First-principles data

Compound & Symmetry & Case & experimental value & Theory & Mean atomic volume [Å³ per atom] \\
\hline
Ba2 Ir1 Pt1 S6 & #225 & - & - & LAK & 23 \\
ordered Ba$_{0.5}$Sr$_{0.5}$CuSi & #187 & - & - & PET-OMAD-S (machine-learned potential) & 23 \\
In1 Pd2 Zn1 & #225 & - & - & HSE06 & 16 \\
Mo5Pd & P4/mmm & - & - & r2SCAN & 16 \\
Au1 Nb3 & #129 & - & Au1 Nb3 (Pm-3n): volume 17.73 Å³/atom (diffraction) & HSE06 & 18 \\
trilithium tantalate & #31 & at 5 GPa & Li3TaO4 (C2/c) at ambient pressure: volume 9.43 Å³/atom (293 K, diffraction) & PBEsol & 10 \\
Ag1 Re2 & #69 & - & - & PET-OMAD-S (machine-learned potential) & 15 \\
Mg2PbZnTe4 & Pm & - & - & PBEsol & 33 \\